Calculated properties

Experiment gives AgInS2 (I-42d) a volume of 24.16 Å³/atom (diffraction). Calculations on chalcopyrite silver indium sulfide with r2SCAN+rVV10 yield an atomic volume of 24.2 Å3/atom.
Calculations on GdNiO3 (Pnma) with r2SCAN yield a Wulff-shape surface energy Σγ_hkl A_hkl/ΣA_hkl of 1.48 J/m2 and a percentage of total facet area from the dominant form in the equilibrium morphology of 39 %.
With r2SCAN, we obtain for a dilute Cr impurity in τ-boride Co21Al2B6 an enthalpy of solution of Cr of 0.04 eV, a Cr dissolution enthalpy under solute-saturated conditions of 0.32 eV and a change in supercell volume due to one Cr atom of -0.6 Å³.
Calculations on AgZn3InS5 (P1) with HSE06 yield a theoretical minimum direct energy gap of 2.41 eV and a bandgap calculated with spin–orbit coupling (SOC) of 2.41 eV.
With r2SCAN, we obtain for Ba7Ru4O15Br2 (R-3m) (remark: the magnetic order is undecided) a max. atomic moment of 1.40 Bohr magnetons, a J_s of 0.05 T, an abs(P(E_F)) of 100 % and a min(E_non-FM) − E_FM of -16 meV per magnetic atom.
Experiment gives MnFeGaO4 (spinel, Fd-3m) a saturation moment per atom of 0.119 μB (quenched). Calculations on MnFeGaO4 (Imma) with r2SCAN+U yield a max. atomic moment of 3.99 Bohr magnetons, a J_s of 0.00 T and a min(E_non-FM) − E_FM of -120 meV per magnetic atom.
Calculations on a (100) slab of rutile tantalum dioxide (P42/mnm) with r2SCAN yield a workfunction of 4.42 eV.
With r2SCAN, we obtain for a (10-13) slab of TiNbN2 (P63/mmc) a workfunction of 3.30 eV.
With r2SCAN, we obtain for a (110) slab of Fe4Pd5 (I4/mmm) a surface formation energy of 1.81 J/m2.
Calculations on the (021) surface of Fe2NiB (Pnma) with r2SCAN yield a workfunction of 4.65 eV.
With r2SCAN, we obtain for interstitial B in MoRu3 (P-6m2) a B binding energy (one added atom) of -0.18 eV, a ΔV on adding one B atom of 8.2 Å³ and a net cell magnetic moment change ΔM for one added B atom of 0.00 Bohr magnetons.
With r2SCAN+U+rVV10, we obtain for VTcOF5·4H2O (P21) an E_form of -1.73 eV atom⁻¹.
Calculations on a (211) slab of Na5TbMo4O16 (I41/a) with r2SCAN yield a surface formation energy of 0.52 J/m2.
Calculations on the (112) surface of AgPN2 (I-42d) with r2SCAN yield a surface formation energy of 1.66 J/m2.
Measurements on YPtSb (F-43m) find a volume of 23.05 Å³/atom (diffraction). Calculations on half-Heusler yttrium platinum antimonide with r2SCAN+rVV10 yield an atomic volume of 23.6 Å3/atom.
With HSE06, we obtain for CsLaCdS3 (Cmcm) a theoretical band-gap energy of 3.61 eV.
With QSGW, we obtain for Hg2CdTeSe2 (Cmc21) a theoretical band-gap energy of 0.65 eV.
With r2SCAN, we obtain for NpRh3Zn2 (P-3m1) a bulk modulus B of 169 GPa.
With r2SCAN, we obtain for the N(i) defect in NbNi9Sn2 (P4/mmm) a N binding energy (one added atom) of -0.62 eV, a ΔV on adding one N atom of 9.6 Å³ and a net cell magnetic moment change ΔM for one added N atom of 0.00 Bohr magnetons.
With r2SCAN, we obtain for the (331) surface of In2Ge2O7 (Fd-3m) (remark: may be polar) a surface formation energy of 1.52 J/m2.
With r2SCAN, we obtain for the Se(i) defect in Hf2MoC3 (P-3m1) (remark: with one C atom pushed out of its site, with the framework broken) a Se binding energy (one added atom) of -3.42 eV.
With RPBE, we obtain for a (110) slab of Sr2As (I4/mmm) a ΔE_H (RPBE) of -0.50 eV, a ΔE_O (RPBE) of -2.71 eV and a RPBE adsorption energy of H relative to that of O of 2.21 eV.
With r2SCAN+rVV10, we obtain for MgZn4Te5 (I-4) a D_calc of 5.26 g/cc, a decomposition energy ΔE_d (compound minus competing phases) of 10 meV atom⁻¹ and an energy of cohesion of 2.71 eV atom⁻¹.
Calculations on a (10-1) slab of CsC2N5 (C2/c) with r2SCAN yield a surface formation energy of 0.08 J/m2.
Calculations on Y2Co3Ru3B4 (P2/m) with r2SCAN yield an atomic volume of 12.0 Å3/atom.
Calculations on potassium hypomanganate (I-42m) with r2SCAN yield a net magnetic moment μ of 0.00 μB/atom.
Experimentally, NbB (Cmcm) has a density of 7.5 g/cm³. Calculations on niobium monoboride (Fm-3m) with r2SCAN yield a D_calc of 7.03 g/cc, an energy of cohesion of 6.99 eV atom⁻¹ and a D(E_F) of 0.195 per eV per atom.
With r2SCAN, we obtain for Ta3Hg2N (P4132) a D_calc of 16.93 g/cc, a decomposition energy ΔE_d (compound minus competing phases) of 286 meV atom⁻¹, an energy of cohesion of 5.16 eV atom⁻¹ and a D(E_F) of 0.17 per eV per atom.
With r2SCAN+rVV10, against HSE06's band edges, we obtain for Si on Se's site in Cd3BeSe4 (P-43m) a donor level below the CBM of 1.49 eV.
Calculations on Ca3Ga3N5 (P-1) with r2SCAN+rVV10 yield a D_calc of 4.42 g/cc, a decomposition energy ΔE_d (compound minus competing phases) of 41 meV atom⁻¹ and an energy of cohesion of 4.51 eV atom⁻¹.
Calculations on GaAl2As3 (Cc) with HSE06 with spin-orbit coupling where it matters, averaged at 300 K, over all directions yield an average hole effective mass (HSE06) of 0.50 m0.
Calculations on Cu3PtO6 (Cmmm) with r2SCAN yield a D_calc of 7.79 g/cc, a decomposition energy ΔE_d (compound minus competing phases) of 142 meV atom⁻¹, an energy of cohesion of 3.95 eV atom⁻¹ and a D(E_F) of 0.28 per eV per atom.